Crystal & Space group & Case & Functional & Result & expt. \\
\hline
CaTa2O6 & Pnma & ion: Mn2+ & r2SCAN+U, scaled to measurement & Mn²⁺ emission energy (r2SCAN+U) 2.28 eV & - \\
monoclinic Sc$_8$C$_2$N$_3$ & C2/m & He$_{\mathrm{i}}$ & DFT-r2SCAN & change in the cell's net magnetic moment due to a single helium interstitial 0.00 μB & - \\
orthorhombic YFe$_{11}$Si & Imm2 & - & DFT-r2SCAN & ρ 7.11 g/cm³; energy relative to competing phases 59 meV atom⁻¹; cohesive energy per atom 4.70 eV/atom; DOS(E$_F$) 0.66 per eV per atom & - \\
trigonal BaZr$_6$Nb$_2$Sb$_4$S$_{24}$ & P$\bar{3}$1m & - & DFT-r2SCAN & enthalpy of formation -1.26 eV/atom & - \\
monoclinic Si$_5$O$_2$N$_2$ & P2$_1$ & neutral V$_{\mathrm{N}}$ & r2SCAN with the RPA's correction & nitrogen vacancy energy E$_{vac}$ with the random-phase approximation (RPA) correction 5.80 eV & - \\
monoclinic OsIrSiP$_7$ & Pc & - & DFT-r2SCAN & computed hydrostatic band-gap deformation potential (∂E$_g$/∂ ln V) -0.08 eV; band gap pressure coefficient 0.5 meV per GPa; computed volume deformation potential of the minimum direct band gap -0.66 eV & - \\
LaIr2Al9 & P6/mmm & (11-20) surface & DFT-r2SCAN & electron work function 4.02 eV & - \\
trigonal ordered Mg$_{0.125}$Zn$_{0.875}$O & P3m1 & neutral V$_{\mathrm{O}}$, O-rich & DFT-HSE06 & energy of formation 4.08 eV & - \\
tetragonal CaZrSiS$_2$ & P4/nmm & - & DFT-r2SCAN & net magnetization 0.00 μB/atom & - \\
pyrochlore Nd$_2$Zr$_2$O$_7$ & - & - & DFT-r2SCAN & V/N 14.0 Å3/atom & volume = 13.86 Å³/atom (diffraction) \\
hexagonal BaCu$_4$Si & P$\bar{6}$m2 & - & DFT-r2SCAN & enthalpy of formation -0.04 eV/atom & - \\
RaAgAuGeS4 & P21 & - & HSE06 with spin-orbit coupling where it matters, at 300 K & valence-band DOS effective mass m$_d$* from HSE06 0.61 m_e & - \\
tetragonal La$_4$AlN$_3$ & P4mm & - & DFT-r2SCAN & computed bandgap 0.00 eV & - \\
tetragonal Si$_9$Se$_2$ & P$\bar{4}$m2 & - & r2SCAN+rVV10 & modulus of rigidity 32 GPa; Young's modulus of elasticity 79 GPa & - \\
monoclinic Cu$_2$IrO$_5$ & C2/c & - & DFT-r2SCAN & modulus of rigidity 59 GPa; Young's modulus of elasticity 157 GPa & - \\
orthorhombic Ac$_3$Si$_6$N$_{11}$ & Pmmn & - & DFT-r2SCAN & ρ 6.36 g/cm³; energy relative to competing phases 8 meV atom⁻¹; cohesive energy per atom 6.04 eV/atom & - \\